DFT results

We ran mBEEF on YZnAl4 (No. 216) (at the lattice parameters of YMgAl4) and found that its average DOS within approximately ±0.2 eV of the Fermi level is 0.610 states/eV per atom.

When LaAlO (No. 129) (+2% (001) biaxial strain, out-of-plane dimension fixed) is calculated with LDA, the average DOS within approximately ±0.2 eV of the Fermi level is 0.562 states/eV per atom.

When Y4SnSbS2 (No. 10) is calculated with LDA (VWN), the average DOS within approximately ±0.2 eV of the Fermi level is 0.352 states/eV per atom.

When NbNiSi3 (Cmmm) (-1.6% uniaxial strain along [001]) is calculated with r²SCAN, the average DOS within approximately ±0.2 eV of the Fermi level is 0.484 states/eV per atom, the E_strained − E_unstrained is 2.409 meV per atom and the uniaxial stress σ (positive in tension) is -3.253 GPa.

When Mg4AuCu2Al (C2/m) is calculated with GGA-PBEsol, the average DOS within approximately ±0.2 eV of the Fermi level is 0.286 states/eV per atom, the shear modulus (VRH average) is 24.00 GPa, the Young's modulus E in the Hill approximation is 64.81 GPa, the VRH Poisson's ratio is 0.350, the longitudinal acoustic velocity (polycrystalline average) is 4.307 km s⁻¹ and the speed of sound (shear waves, polycrystal) is 2.069 km s⁻¹.

When Ti4W5 (No. 139) is calculated with GGA-PBEsol, the average DOS within approximately ±0.2 eV of the Fermi level is 1.261 states/eV per atom, the shear modulus (VRH average) is 61.34 GPa, the Young's modulus E in the Hill approximation is 167.4 GPa, the elastic modulus C11 is 295.9 GPa, the elastic modulus C12 is 156.1 GPa and the elastic modulus C13 is 158.7 GPa.

When α-MoB2 (P6/mmm) (+3% biaxial strain in the (11-20) plane) is calculated with optB88-vdW, the average DOS within approximately ±0.2 eV of the Fermi level is 0.580 states/eV per atom, the average band velocity magnitude at E_F is 5.660 10⁵ m/s, the E_strained − E_unstrained is 28.76 meV per atom and the half-trace of the in-plane stress tensor (compression negative) is 16.28 GPa.

We ran r²SCAN on Zr2B3 (No. 63) (-1% axial strain in the [001] direction) and found that its average DOS within approximately ±0.2 eV of the Fermi level is 0.356 states/eV per atom, its E_strained − E_unstrained is 1.736 meV per atom and its uniaxial stress σ (positive in tension) is -4.901 GPa.

When HfSb (No. 129) is calculated with r²SCAN, the average DOS within approximately ±0.2 eV of the Fermi level is 0.522 states/eV per atom, the average band velocity magnitude at E_F is 5.405 10⁵ m/s and the ΔE (vs. P63/mmc phase) is 21.72 meV per atom.

We ran r²SCAN on Lu3ZnN (P4/mmm) and found that its average DOS within approximately ±0.2 eV of the Fermi level is 0.798 states/eV per atom.

When CdSnTe2 (No. 123) (at the lattice parameters of PbSnTe2) is calculated with HSE06, the average DOS within approximately ±0.2 eV of the Fermi level is 0.164 states/eV per atom and the average band velocity magnitude at E_F is 7.018 10⁵ m/s.

When ScPd6Te (No. 123) is calculated with HSE06, the average DOS within approximately ±0.2 eV of the Fermi level is 0.354 states/eV per atom, the shear modulus (VRH average) is 52.40 GPa, the Young's modulus E in the Hill approximation is 140.5 GPa, the elastic modulus C11 is 208.4 GPa, the elastic modulus C12 is 117.3 GPa and the elastic modulus C13 is 118.7 GPa.

We ran r²SCAN on LaPtPd2Ga2 (No. 65) (-2.4% (010) biaxial strain) and found that its average DOS within approximately ±0.2 eV of the Fermi level is 0.471 states/eV per atom, its E_strained − E_unstrained is 17.84 meV per atom and its half-trace of the in-plane stress tensor (compression negative) is -6.620 GPa.

We ran LAK on SnHfS3Te (No. 156) and found that its average DOS within approximately ±0.2 eV of the Fermi level is 0.212 states/eV per atom.

When CsFe2P2 (No. 139) is calculated with optB88-vdW, the average DOS within approximately ±0.2 eV of the Fermi level is 0.756 states/eV per atom.

We ran WC on D022 NbNi3 (-1.5% (001) biaxial strain) and found that its average DOS within approximately ±0.2 eV of the Fermi level is 0.413 states/eV per atom and its average band velocity magnitude at E_F is 4.048 10⁵ m/s.

We ran r²SCAN on TaFeGa5 (No. 123) (-1.5% (001) biaxial strain) (remark: doubtful: the k-mesh, or the interpolation on it, may be too coarse) and found that its average DOS within approximately ±0.2 eV of the Fermi level is 0.422 states/eV per atom.

When Y2Pt6Al (No. 12) (+1.5% (001) biaxial strain) is calculated with MVS, the average DOS within approximately ±0.2 eV of the Fermi level is 0.391 states/eV per atom.

When D022 Pd3In (-3% (001) biaxial strain, out-of-plane dimension fixed) is calculated with LDA, the average DOS within approximately ±0.2 eV of the Fermi level is 0.481 states/eV per atom and the average band velocity magnitude at E_F is 5.596 10⁵ m/s.

When Hf2Ti4PtSb (No. 6) is calculated with HSE06, the average DOS within approximately ±0.2 eV of the Fermi level is 0.608 states/eV per atom.

When TaNbV2O6 (No. 146) (in the ferromagnetic phase) is calculated with rMS-RPBEl, the average DOS within approximately ±0.2 eV of the Fermi level is 0.232 states/eV per atom, the near-E_F spin polarization is -91.57 % and the largest local magnetic moment (spin contribution) is 2.234 μB.

When Mn3N2 (No. 139) (-1% (001) biaxial strain) is calculated with GGA-PBEsol (remark: not the ground state), the average DOS within approximately ±0.2 eV of the Fermi level is 0.707 states/eV per atom, the near-E_F spin polarization is -28.92 %, the largest local magnetic moment (spin contribution) is 2.728 μB, the magneto-crystalline anisotropy energy per atom (positive values indicate an easy axis) is -0.154 meV per atom, the uniaxial magnetocrystalline anisotropy constant K_u (positive for easy axis) is -2.689 MJ/m³ and the local orbital moment on the most magnetic species is -0.003 μB. Experimentally, unstrained Mn3N2 (I4/mmm) has an ordered moment of 3.4 μB (for Mn, 11 K, neutron powder diffraction).

We ran GGA-PBEsol on Ti3Ru2Cu (P4/mmm) (+1.6% uniaxial strain along [001]) and found that its average DOS within approximately ±0.2 eV of the Fermi level is 0.698 states/eV per atom, its E_strained − E_unstrained is 1.569 meV per atom and its uniaxial stress σ (positive in tension) is 2.590 GPa.

When Sc2InO (No. 166) (at 1.5 GPa) is calculated with LDA, the average DOS within approximately ±0.2 eV of the Fermi level is 0.311 states/eV per atom and the average band velocity magnitude at E_F is 4.884 10⁵ m/s.